Crystal	Symmetry	Case	experimental value	Functional	Remark	Result
AuSeBr	P-1	-	AuSeBr (Pnma): volume 25.44 Å³/atom (diffraction)	r2SCAN+D3(BJ)	-	average volume per atom 27.5 Å^3/atom
CsRbK2Au2Bi2	Pm	-	-	r²SCAN	-	E_form -0.52 eV/atom
LuCo2B2	Fddd	-	-	GGA-PBEsol	-	softest optical mode frequency at q = 0 (negative if unstable) 89.47 cm^-1
Hf2Mn3Ga	R-3m	+1% biaxial strain in the (0001) plane	-	mBEEF	-	average volume per atom 14.2 Å^3/atom
delafossite CuTaN2	R-3m	on the lattice of NaTaN2	-	r²SCAN	doubtful	conduction-band effective mass 0.83 m_e
Al3Cu2Ir	P-3m1	-	-	HSE	-	softest optical mode frequency at q = 0 (negative if unstable) 106.0 cm^-1
AgAlCl4 (silver tetrachloroaluminate)	I-4	-	-	MS2	-	conduction-band effective mass 0.56 m_e
BrINbSe2	P-1	-	-	rVV10	-	theoretical lowest direct band-gap energy E_dir 0.837 eV